Calculated properties

B3LYP predicts that C2 Ca1 (I4/mmm) has a volume of 16.5 Å³/atom. Experiment gives C2 Ca1 (P-1) a volume of 16.32 Å³/atom (diffraction).

vdW-DF-cx predicts that Ba1 I4 O12 Pd1 (P1) has a volume of 15.9 Å³/atom. In the lab, it shows a volume of 16.60 Å³/atom (293 K, diffraction).

rVV10 gives α-B<sub>6</sub>O a bulk modulus of 227 GPa. Measurements on B6O (R-3m) find a bulk modulus of 230 GPa (polycrystal).

OFR2 predicts that Al1 N1 has an isotropic shear modulus of 123 GPa, an isotropic Young's modulus of 306 GPa, an isotropic Poisson's ratio of 0.248, an elastic constant C11 of 386 GPa, an elastic constant C12 of 136 GPa and an elastic constant C13 of 103 GPa. In the lab, it shows a shear modulus of 131 GPa (ceramic, average over several tests, plate impact tests), a Young's modulus of 350 GPa (typical value), a Poisson's ratio of 0.24 (ceramic, substrate material), a C11 of 410 GPa, a C12 of 149 GPa (wurtzite, 298 K) and a C13 of 100 GPa (wurtzite, 300 K).

BLYP predicts that perovskite KCoF<sub>3</sub> has a highest phonon at Γ with LO-TO splitting of 447 cm⁻¹.

rVV10 gives Bi2 Ge3 O9 (P6<sub>3</sub>/m) a volume of 15.4 Å³/atom. Measurements on Bi2 Ge3 O9 (P63/m) find a volume of 14.86 Å³/atom (diffraction).

HSE06 gives thiospinel CuRh<sub>2</sub>S<sub>4</sub> a Debye temperature of 288 K.

evGW0 predicts that Li2In2SiSe6 (Cc) (on the r2SCAN+rVV10 structure) has a theoretical least direct gap of 3.16 eV. Experimentally, it has an optical gap of 2.54 eV (at an unstated temperature).

HSE06+D3 predicts that Ta4AlC3 (P63/mmc) has an elastic constant C33 of 499 GPa, an elastic constant C44 of 169 GPa and an elastic constant C66 of 190 GPa.

PBE predicts that CdCl2-type FeCl<sub>2</sub> has a volume of 24.6 Å³/atom. Measurements on it find a volume of 21.91 Å³/atom (diffraction).

revPBE predicts that hauerite (MnS<sub>2</sub>) (Pa-3) has a formation energy of -0.32 eV/atom. Experimentally, it has a formation enthalpy of -223.9 kJ/mol (298 K).

DD-RSH-CAM with spin-orbit coupling predicts that Cd1 Mo1 O6 Te1 (P-42<sub>1</sub>m) (based on the r²SCAN-rVV10 crystal structure) has a theoretical band gap of 5.20 eV. In the lab, Cd1 Mo1 O6 Te1 (P-421m) shows a band gap of 3.59 eV (tetragonal).